| compound | symmetry | observed | method | formation enthalpy [eV atom⁻¹] |
|---|---|---|---|---|
| ZnW₃N₆ | P6₃/mmc | - | DFT (r2SCAN) | -0.39 |
| manganese hexafluorozirconate | Imma | - | DFT (r2SCAN) | -3.53 |
| PdCuSn | P4/nmm | - | DFT (r2SCAN) | -0.22 |
| SrPtIn₂ | Cmcm | - | DFT (r2SCAN) | -0.80 |
| LiGaSn₂ | I4₁/amd | - | DFT (r2SCAN) | -0.14 |
| NaMn2O3(OH) | P-1 | - | r2SCAN+U+rVV10 | -1.85 |
| PbGaO(BO₃) | P2₁/m | - | DFT (r2SCAN) | -1.97 |
| Rb₂KNaS₄ | C2 | - | r2SCAN+rVV10 | -1.03 |
| LaCm₃O₆ | C2/m | - | DFT (r2SCAN) | -3.54 |
| Ta₃Nb₂VSi₂ | C2 | - | DFT (PBE) | -0.38 |
| Ba₉Ni | P1 | - | DFT (PBEsol) | 0.03 |
| manganese tetrafluoride | I4₁md | MnF4 (phase not stated): formation enthalpy -1108 kJ/mol (298 K) | r2SCANh | -2.54 |
| Bi₄Te₃Se₃ | R3m | - | r2SCAN+D4 | -0.37 |
| CsSrFe₄As₄ | P4/mmm | - | DFT (r2SCAN) | -0.50 |
| Mn₄TaS₈ | R3̄m | - | DFT (PBEsol) | -0.65 |
| LiAlGe | F-43m | - | DFT (PBE) | -0.16 |
| CaAuP | P6̄m2 | - | DFT (r2SCAN) | -0.99 |
| MgGaSiN₃ | Cc | - | hybrid DFT (HSE06) | -1.01 |
| KCu₅S₄ | P4̄m2 | - | DFT (r2SCAN) | -0.48 |
| calcium manganite | I4/mcm | CaMnO3 (Pnma): formation enthalpy -1238 kJ/mol (powder) | r2SCAN+U | -2.53 |
| indium monosulfide | C2/c | InS (Pnnm): formation enthalpy -140.6 kJ/mol (298 K) | DFT (PBE) | -0.53 |
| MgIn₂SiP₄ | Pmn2₁ | - | DFT (r2SCAN) | -0.45 |
| Li3ZnAlS4 | Pc | - | r2SCANh | -1.36 |
| SrCaSi | F4̄3m | - | r2SCAN+rVV10 | -0.49 |
| CsK2AgO2 | I4/mmm | - | hybrid DFT (HSE06) | -0.88 |
| CuAs₂Cl | P2₁/m | - | DFT (r2SCAN) | -0.33 |
| In₂SnS₄ | P3m1 | - | DFT (r2SCAN) | -0.61 |
| barium thorate | Imma | - | r2SCANh | -3.64 |
| Ba₄Hg₅O₈I₂ | C2/m | - | DFT (r2SCAN) | -1.55 |
| Li₄Ba₅Cd₂S₉ | R3m | - | r2SCAN+rVV10 | -1.77 |
| Na₅Zr₂F₁₃ | C2/m | - | DFT (r2SCAN) | -3.59 |
| lithium iron(III) oxide | Fd3̄m | LiFeO2 (alloy, Fm-3m): formation enthalpy -1.945 eV/atom (solution calorimetry) | r2SCAN+U | -1.92 |